First-principles data

At the DFT (PBEsol) level, the (110) surface plane of TiNiGe2 in Pmn21 (9.8 Å slab) shows a computed Eg of 0.00 eV.
At the MS2 level, TaWN2 in P-6m2 shows a density of states within about 0.4 eV of the Fermi energy of 0.386 states/eV per atom.
At the r2SCAN meta-GGA level, the (111) surface plane of Cr (elemental chromium) in Im-3m (5.7 Å slab) (remark: doubtful) shows a computed Eg of 0.00 eV. In experiments on bulk Cr (Im-3m), the band gap is 0 eV (a metal, no gap).
According to DFT (PBE), YSc4Al2InN8 in Pm has an E_form of -1.37 eV/atom.